How well do first-principles methods describe C2H3KN8O2 (P-1)?

Volume
- calculated, r²SCAN+rVV10: 10.6 Å³/atom
- measured: 11.16 Å³/atom (293 K, diffraction)